Simulation summary

Experiment gives MgGeN2 (Pna21) a band gap of 4.28 eV (film, optical transmittance).
Task: estimate the HSE06@PBE result for the wurtzite-derived MgGeN2 (100) surface (8.2 Å slab).
Answer: theoretical Eg (direct) 2.640 eV

Q: What does HSE06 give for InGaAlAs3 (P3m1)?
A: The theoretical Eg (direct) is 0.827 eV.

Q: What does HSE06@PBE give for the ordered Sn0.5Si0.5O2 (010) surface (Pc) (16.0 Å slab)?
A: The theoretical Eg (direct) is 4.629 eV.

Task: estimate the HSE06 result for the (11-20) surface of Ge3SSeTe (P3m1) (4.0 Å film).
Answer: theoretical Eg (direct) 1.564 eV

Q: What does HSE06@PBE give for a sheet of Sb2Te3 (Pnma) (2 layers)?
A: The theoretical Eg (direct) is 0.957 eV.

Q: What does PBE+D3(BJ) give for a 2D slab of ordered Sn0.5Ge0.5Se2 (P2/m) (2 layers thick) (remark: doubtful: the gap is so narrow that the bands may be crossed or inverted)?
A: The theoretical Eg (direct) is 0.349 eV.

Q: What does PBEsol give for the CdHgZn2S4 (11-20) surface (P3m1) (5.9 Å slab)?
A: The theoretical Eg (direct) is 2.002 eV.

Task: estimate the HSE06 result for the YInTeSe (11-20) surface (R3m) (4.2 Å slab).
Answer: theoretical Eg (direct) 2.333 eV

Experimentally, HfO2 (monoclinic, P21/c) has a smallest direct gap of 5.61 eV (powder, 300 K, diffuse reflectance).
Q: What does GLLB-SC give for tetragonal HfO2?
A: The theoretical Eg (direct) is 7.806 eV.

As measured, bulk GaN (wurtzite, P63mc) has a band gap of 3.39 eV (298 K).
Q: What does revPBE give for the GaN (10-10) surface (8.4 Å slab)?
A: The theoretical Eg (direct) is 1.718 eV.

Q: What does PBE give for a 2D slab of Si2Ge2H (outermost H replaced by F)?
A: The theoretical Eg (direct) is 0.500 eV.

Q: What does HSEsol give for LaAgO2 (P63/mmc)?
A: The theoretical Eg (direct) is 4.252 eV.